Computed values

[HSE06+D3] CdAl2Se4 (cadmium aluminum selenide) (I-42m): calculated minimum direct band gap = 2.88 eV, D_calc = 4.69 g/cc, energy relative to the most stable decomposition products = 21 meV/atom [measured: CdAl2Se4 (I-4): band gap 2.95 eV (single crystal, 295 K, transmittance and reflectance); CdAl2Se4 (tetragonal, chalcopyrite type, I-4): density 4.54 g/cm³ (calculated from X-ray cell)]
[HSE06+D3] LuOAt (C2/m): calculated minimum direct band gap = 3.32 eV, D_calc = 9.00 g/cc, energy relative to the most stable decomposition products = 12 meV/atom
[hybrid DFT (HSE06)] K4 Lu9 Na5 O18 (P-3m1): calculated minimum direct band gap = 5.50 eV
[hybrid DFT (HSE06)] Ag3AsS3 (R3c): calculated minimum direct band gap = 2.42 eV [measured: smallest direct gap 2.17 eV (optical absorption)]
[hybrid DFT (HSE06)] Be1 Co2 O4 (P63mc): calculated minimum direct band gap = 3.89 eV
[hybrid DFT (HSE06)] Au2 O2 Sr1 (I41/amd): calculated minimum direct band gap = 2.22 eV
[hybrid DFT (HSE06)] Cs3Cd2Cl2F5 (I4/mmm): calculated minimum direct band gap = 5.16 eV
[hybrid DFT (HSE06)] Bi2 Mg2 Ra1 (P-3m1): calculated minimum direct band gap = 0.85 eV
[hybrid DFT (HSE06)] Na3IrF6 (P21/c): calculated minimum direct band gap = 4.79 eV
[hybrid DFT (HSE06)] K1 Li1 P1 Rb1 (P-3m1): calculated minimum direct band gap = 1.21 eV
[HSE06+D3] 1T-tin(IV) sulfide: calculated minimum direct band gap = 2.84 eV, D_calc = 4.65 g/cc, energy relative to the most stable decomposition products = -82 meV/atom [measured: smallest direct gap 2.88 eV (CdI2 type (C6), direct transition, optical absorption), density 4.5 g/cm³ (berndtite, synthetic)]
[r2SCAN+U] RbCoO2 (I-42d): calculated minimum direct band gap = 1.34 eV
[hybrid DFT (HSE06)] Be1 Ga2 O4 (I-42d): calculated minimum direct band gap = 4.76 eV
[hybrid DFT (HSE06)] BaTa2O6 (Amm2): calculated minimum direct band gap = 4.48 eV [measured: BaTa2O6 (tetragonal, P4/mbm): band gap 3.8 eV]
[hybrid DFT (HSE06)] Li2TiF6 (lithium hexafluorotitanate) (P-31m): calculated minimum direct band gap = 6.98 eV
[HSE06+D3] In2 S3 Te1 Zn1 (P2/m): calculated minimum direct band gap = 1.74 eV, D_calc = 5.03 g/cc, energy relative to the most stable decomposition products = 46 meV/atom